First-principles data

PBEsol predicts that Sc4FePd2Zn (R-3m, no. 166) has a D(E) averaged from about 0.2 eV below to about 0.2 eV above EF of 0.597 states/eV per atom, a Voigt–Reuss–Hill shear modulus of 44.60 GPa, a Young's modulus E in the Hill approximation of 118.2 GPa, an elastic constant C11 of 172.2 GPa, an elastic constant C12 of 90.10 GPa and an elastic constant C13 of 78.74 GPa.
PBEsol predicts that ZrFeBC (P4/nmm, no. 129) (remark: not the ground state) has a D(E) averaged from about 0.2 eV below to about 0.2 eV above EF of 0.361 states/eV per atom, a spin polarisation of the electronic states near the Fermi level of -42.26 %, a maximum atom-resolved spin moment of 1.401 Bohr magnetons, a magnetocrystalline anisotropy energy E_MCA (positive favors an easy axis) of 0.058 meV/atom, a magneto-crystalline anisotropy energy (MAE) per volume (positive values favour an easy axis) of 0.877 MJ/m³ and an element-resolved orbital moment for the most magnetic element of 0.047 Bohr magnetons.
HSE06 gives cubic Laves phase UIr2 a D(E) averaged from about 0.2 eV below to about 0.2 eV above EF of 0.759 states/eV per atom, a spin polarisation of the electronic states near the Fermi level of -9.36 % and a maximum atom-resolved spin moment of 1.802 Bohr magnetons.
BEEF-vdW predicts that Ca3Ni2O5 (Cmmm, no. 65) has a D(E) averaged from about 0.2 eV below to about 0.2 eV above EF of 0.455 states/eV per atom, a spin polarisation of the electronic states near the Fermi level of -32.56 % and a maximum atom-resolved spin moment of 0.145 Bohr magnetons.
PBEsol predicts that Cu2Al3 (I4/mmm, no. 139) has a D(E) averaged from about 0.2 eV below to about 0.2 eV above EF of 0.343 states/eV per atom.
HSE06 gives Nb3WCo2Ge3 (Amm2, no. 38) a D(E) averaged from about 0.2 eV below to about 0.2 eV above EF of 0.359 states/eV per atom, a spin polarisation of the electronic states near the Fermi level of -8.82 % and a maximum atom-resolved spin moment of 1.634 Bohr magnetons.
BEEF-vdW gives gamma′-Ni3Al (Pm-3m) a D(E) averaged from about 0.2 eV below to about 0.2 eV above EF of 0.866 states/eV per atom, a mean Fermi velocity ⟨vF⟩ of 2.448 10⁵ m/s, a spin polarisation of the electronic states near the Fermi level of -50.68 %, a Voigt–Reuss–Hill shear modulus of 82.27 GPa, a Young's modulus E in the Hill approximation of 212.9 GPa and an elastic constant C11 of 230.5 GPa. Measurements on Ni3Al (Pm-3m) find a shear modulus of 77 GPa (γ', polycrystalline average), a Young's modulus of 203.1 GPa (cubic L12, ceramic, 300 K) and a C11 of 223 GPa (single crystal, 300 K).
r2SCAN predicts that Ti4CdC2As (P-6m2, no. 187) has a D(E) averaged from about 0.2 eV below to about 0.2 eV above EF of 0.633 states/eV per atom.
PBEsol gives Mn4CoAl5 (P4/mmm) (+1% biaxial strain in the (001) plane, other dimensions held) a D(E) averaged from about 0.2 eV below to about 0.2 eV above EF of 0.480 states/eV per atom, a spin polarisation of the electronic states near the Fermi level of -29.15 %, a maximum atom-resolved spin moment of 2.268 Bohr magnetons, an E_strained − E_unstrained of 2.643 meV/atom and an average in-plane stress (σxx + σyy)/2 (tensile > 0) of 3.475 GPa.
SCAN predicts that ZnAl2B6 (P6/mmm, no. 191) has a D(E) averaged from about 0.2 eV below to about 0.2 eV above EF of 0.096 states/eV per atom.
HSE06 predicts that NpAsS (P4/nmm, no. 129) (+1.5% (001) biaxial strain) has a D(E) averaged from about 0.2 eV below to about 0.2 eV above EF of 0.257 states/eV per atom, a spin polarisation of the electronic states near the Fermi level of 47.69 % and a maximum atom-resolved spin moment of 3.493 Bohr magnetons.
PBEsol gives Fe3Ni5 (R-3m, no. 166) (-1.6% (0001) biaxial strain) a D(E) averaged from about 0.2 eV below to about 0.2 eV above EF of 0.899 states/eV per atom, a spin polarisation of the electronic states near the Fermi level of -40.05 %, a maximum atom-resolved spin moment of 2.372 Bohr magnetons, an E_strained − E_unstrained of 8.166 meV/atom and an average in-plane stress (σxx + σyy)/2 (tensile > 0) of -7.624 GPa.
LDA predicts that TiMoCN (P4/mmm) has a D(E) averaged from about 0.2 eV below to about 0.2 eV above EF of 0.493 states/eV per atom and a mean Fermi velocity ⟨vF⟩ of 6.276 10⁵ m/s.
HSE06 predicts that LiCoN (Pmn2_1, no. 31) (+1.5% (010) biaxial strain) has a D(E) averaged from about 0.2 eV below to about 0.2 eV above EF of 0.288 states/eV per atom.
PBEsol predicts that FeTi2Si2 (P4/mbm, no. 127) (+0.5% (100) biaxial strain) has a D(E) averaged from about 0.2 eV below to about 0.2 eV above EF of 0.615 states/eV per atom, a spin polarisation of the electronic states near the Fermi level of -11.65 %, a maximum atom-resolved spin moment of 0.894 Bohr magnetons, an E_strained − E_unstrained of 0.464 meV/atom and an average in-plane stress (σxx + σyy)/2 (tensile > 0) of 1.452 GPa.
r²SCAN+SOC predicts that Sc3CAs (Cmcm, no. 63) has a D(E) averaged from about 0.2 eV below to about 0.2 eV above EF of 0.702 states/eV per atom.
rSCAN predicts that LaC2 (Fm-3m, no. 225) has a D(E) averaged from about 0.2 eV below to about 0.2 eV above EF of 0.860 states/eV per atom and a mean Fermi velocity ⟨vF⟩ of 5.282 10⁵ m/s.
SCAN gives CoPd (R-3m, no. 166) (at a pressure of 9 GPa) a D(E) averaged from about 0.2 eV below to about 0.2 eV above EF of 0.996 states/eV per atom, a mean Fermi velocity ⟨vF⟩ of 3.972 10⁵ m/s, a spin polarisation of the electronic states near the Fermi level of -74.81 % and a maximum atom-resolved spin moment of 2.074 Bohr magnetons. As measured, CoPd (phase not stated) at ambient pressure has an ordered moment of 2 μB (for Co, neutron diffraction).
r2SCAN predicts that Fe6BGe2 (P-62m, no. 189) has a D(E) averaged from about 0.2 eV below to about 0.2 eV above EF of 0.440 states/eV per atom, a spin polarisation of the electronic states near the Fermi level of -69.22 %, a Voigt–Reuss–Hill shear modulus of 84.56 GPa, a Young's modulus E in the Hill approximation of 219.1 GPa, an elastic constant C11 of 278.7 GPa and an elastic constant C12 of 125.7 GPa.
WC gives BeHgGe2As4 (I-42m, no. 121) a D(E) averaged from about 0.2 eV below to about 0.2 eV above EF of 0.077 states/eV per atom.
HSE06 predicts that CaNiSn (P4/nmm, no. 129) (+2% [001] uniaxial strain) has a D(E) averaged from about 0.2 eV below to about 0.2 eV above EF of 0.516 states/eV per atom.
HSE06 gives In4NPAs2 (P3m1, no. 156) (at a pressure of 2 GPa) a D(E) averaged from about 0.2 eV below to about 0.2 eV above EF of 0.048 states/eV per atom.
HSE12s gives FePt3 (I4/mmm, no. 139) (-1.5% (001) biaxial strain) a D(E) averaged from about 0.2 eV below to about 0.2 eV above EF of 0.542 states/eV per atom, a spin polarisation of the electronic states near the Fermi level of -37.63 % and a maximum atom-resolved spin moment of 3.905 Bohr magnetons. In the lab, unstrained FePt3 (Cu3Au type, Pm-3m) shows an ordered moment of 3.3 μB (for Fe, atomically ordered, neutron diffraction).
HSE06 gives NdCuIn3 (I4mm, no. 107) a D(E) averaged from about 0.2 eV below to about 0.2 eV above EF of 0.252 states/eV per atom, a spin polarisation of the electronic states near the Fermi level of -1.88 % and a maximum atom-resolved spin moment of 3.094 Bohr magnetons.